Simulation summary

| Formula | Symmetry | experiment | Method | Result |
|---|---|---|---|---|
| monoclinic PtAu$_{2}$ZrO$_{5}$ | C2 | - | DFT (r2SCAN) | cell volume per atom 14.8 Å3/atom |
| orthorhombic CaRhAl | Cmcm | - | DFT (r2SCAN) | cell volume per atom 20.0 Å3/atom |
| orthorhombic AlGe$_{5}$Bi$_{2}$ | Pmm2 | - | r2SCAN+rVV10 | magnetic moment 0.00 μB/atom |
| monoclinic Sr$_{2}$ZrSe$_{4}$ | P2/c | - | DFT (r2SCAN) | E$_{form}$ -2.00 eV atom⁻¹ |
| alpha-Cr$_{2}$O$_{3}$ | - | volume 9.64 Å³/atom (diffraction) | DFT (r2SCAN) | cell volume per atom 9.6 Å3/atom |
| GeV3OS4 | P2 | - | r2SCAN+rVV10 | magnetic moment 0.00 μB/atom |
| monoclinic Cs$_{2}$Mg$_{3}$H$_{8}$ | C2/m | - | DFT (r2SCAN) | E$_{form}$ -0.29 eV atom⁻¹ |
| monoclinic BaTi$_{5}$Al$_{3}$ | P2$_{1}$/c | - | DFT (r2SCAN) | magnetic moment 0.02 μB/atom |
| monoclinic Ti$_{3}$SiO$_{8}$ | C2/c | - | hybrid DFT (HSE06) | B (HSE06) 256 GPa; shear modulus (HSE06) 117 GPa; HSE06 Young's modulus 305 GPa |
| monoclinic ScCrTaO$_{7}$ | P2$_{1}$/c | - | r2SCAN+rVV10 | magnetic moment 0.00 μB/atom |
| RaHfO3 | Pm-3m | - | DFT (r2SCAN) | bulk modulus B$_{0}$ 168 GPa |
| CuPdCl4 | P21/c | - | r2SCAN+rVV10 | density 4.07 g/cm^3; cohesive energy 3.02 eV atom⁻¹ |